Computed values

* Cs₃KMn₂Br₈ (No. 164): r2SCAN+U+rVV10 shifted to the HSE06 gap ordinary index n_o at 589 nm (E ⊥ c) 1.70, n (E ∥ c, λ = 589 nm) 1.74
* Cs4CdZnSn2 (C2/m): r2SCAN density-of-states mass of conduction electrons 0.69 m_e, electron effective density of states (Nc) at room temperature 1.4e+19 cm^-3, energy separation between the two lowest conduction bands 0.36 eV, hole effective mass 1.3 m_e, effective hole mass for density of states calculations 1.3 m_e, 300 K effective density of valence-band states N_V 3.8e+19 cm^-3
* BaSnO₃ (No. 62): r2SCAN electron effective mass along [010] 0.43 m_e, electron effective mass along a 0.43 m_e, effective mass of electrons along the crystallographic c axis 0.48 m_e [observed: BaSnO3 (cubic perovskite, Pm-3m): electron mass 0.19 m_e (doped, film, 300 K, FTIR free carrier absorption with Hall carrier concentration), electron mass 0.19 m_e (film, 1.6e+19 carriers per cm³, at or below this carrier density)]
* AcCuS2 (P21/c): r2SCAN average Bader volume per Cu atom 15.6 Å3, average Bader volume per Ac atom 24.1 Å3, average Bader volume per S atom 27.7 Å3